Task: estimate the phonons alone in r2SCAN, at 300 K result for Tb5BiTe5 (space group No. 12).
Answer: mean free path of conduction electrons at 300 K with the r2SCAN meta-GGA 8.6 nm

Q: What does HSE06+D3 give for BiSb3Te6 (space group No. 160)?
A: The calculated direct band gap is 0.27 eV, the bandgap calculated with spin–orbit coupling (SOC) is 0.07 eV, the D_calc is 7.22 g cm⁻³ and the formation energy ΔE_cp relative to the most competing phases is 1 meV/atom.
As measured, BiSb3Te6 (alloy, R-3m) has a band gap of 0.17 eV (FTIR absorption edge).

Task: estimate the r²SCAN result for HfFeAl5 (space group No. 123).
Answer: largest local moment 1.27 μ_B, saturation magnetic polarisation J_s 0.00 T, magnitude of the spin polarisation of the Fermi-level density of states 0.00 % and min(E_non-FM) − E_FM -35 meV per magnetic atom

Task: estimate the r2SCAN+D4 result for brucite-type Cd(OH)2.
Answer: lowest optical phonon frequency at Γ 246 cm-1, highest zone-centre vibrational frequency including the LO shift 3791 cm-1 and static dielectric constant perpendicular to the layers 4.76

Task: estimate the r2SCAN+rVV10 result for CaGe2O5 (space group No. 2).
Answer: cell volume per atom 11 Å³ per atom
Measurements on it find a volume of 11.35 Å³/atom (diffraction).

Task: estimate the r2SCAN+rVV10 result for InGaS3 (space group No. 169).
Answer: electron effective mass for density of states calculations 0.26 m_e, DOS effective mass m_d* for holes 7.05 m_e, minimum interband spacing to the next-higher band over near-edge electron states 0.32 eV, effective electron mass m_n* in the direction of lowest mass 0.25 m_e, maximum directional electron effective mass 0.27 m_e and energy separation between the CBM and the opposite-spin conduction band edge 0.00 eV

Q: What does HSE06, with r2SCAN's spin-orbit correction give for Sr2MgUO6 (space group P21/c)?
A: The calculated photodiode E_g is 3.74 eV.

Task: estimate the HSE06 result for Y3InO6 (space group No. 148).
Answer: formation energy -3.2 eV/atom

Q: What does r²SCAN give for Ag2CdSiSe2S2 (space group No. 5)?
A: The bulk elastic modulus is 56 GPa.

Task: estimate the r²SCAN result for perovskite MnVO3 (space group Pnma) (remark: without scattering by electrons or spins).
Answer: κ_ph,a (300 K, r2SCAN BTE) 4.37 W m⁻¹ K⁻¹, lattice thermal cond. κ_latt ∥ b (T = 300 K, r2SCAN, Boltzmann eq.) 4.67 W m⁻¹ K⁻¹, lattice thermal conductivity along the c axis at 300 K (BTE, r2SCAN) 3.78 W m⁻¹ K⁻¹, r2SCAN-BTE orientationally averaged lattice thermal conductivity at 300 K in the isotopically pure limit 4.27 W m⁻¹ K⁻¹ and κ_L along the highest-κ direction at 300 K (r2SCAN, BTE) 4.67 W m⁻¹ K⁻¹

Q: What does HSE06+D3 give for AgCd2GaTe4 (space group No. 121)?
A: The formation energy is -0.4 eV/atom.

Q: What does r2SCAN+rVV10 give for Ag2MgSiSe4 (space group Pc)?
A: The modulus of elasticity in shear is 13 GPa and the E is 37 GPa.

Task: estimate the r2SCAN+rVV10 result for Li5Ti8O16 (space group P1).
Answer: modulus of elasticity in shear 102 GPa and E 254 GPa

Q: What does r2SCAN+U give for the (211) surface of columbite-type NiNb2O6?
A: The surface energy σ is 1.1 J/m².

Task: estimate the HSE06 result for V2Sb24O41 (space group P222).
Answer: calculated band gap 3.0 eV

Q: What does r²SCAN give for ScRu2 (space group No. 194)?
A: The spread of the SC gap Δ(k) over the FS (r2SCAN, incl. any SOC correction) is 57 %, the intrinsic London penetration depth from r²SCAN, with any correction for spin-orbit coupling is 65 nm, the ξ_clean (r²SCAN, incl. spin-orbit coupling correction, if any) is 27 nm, the product λ⟨ω²⟩ of EPC constant and mean square phonon frequency in r2SCAN, with any SOC correction is 270 meV² and the logarithmic average phonon frequency ω_log is 15.7 meV.

Task: estimate the r²SCAN result for Lu2O2Se (space group No. 164).
Answer: modulus of elasticity in shear 73 GPa and E 185 GPa

Q: What does r²SCAN give for the (01-1) surface of NaNdBr4 (space group P-1)?
A: The surface energy σ is 0.1 J/m².

Task: estimate the r2SCAN+U+rVV10 result for PbCu2O2 (space group No. 15).
Answer: cell volume per atom 15 Å³ per atom
As measured, PbCu2O2 (C2/c) has a volume of 15.08 Å³/atom (diffraction).

Q: What does HSE06 with independent particles give for BaGa2As2 (space group No. 14) (wavelength: 589)?
A: The HSE06 high-frequency dielectric constant in the independent-particle approximation is 10.92.

Task: estimate the r²SCAN result for MgCr2B6 (space group No. 71).
Answer: r.m.s. velocity on the Fermi surface 2.94 10⁵ m/s, unscreened plasma frequency along a 3.06 eV, ω_p (E ∥ b) 3.40 eV and ħω_p,c 2.53 eV

Task: estimate the r²SCAN result for Ag2AlBSe4 (space group No. 82).
Answer: cell volume per atom 22 Å³ per atom

Task: estimate the r2SCAN+rVV10 result for K5Te3 (space group No. 87).
Answer: cell volume per atom 37 Å³ per atom
As measured, it has a volume of 37.56 Å³/atom (diffraction).

Task: estimate the r²SCAN result for the (010) surface of Ba2La2MgTi3O12 (space group No. 1).
Answer: surface energy σ 1.2 J/m²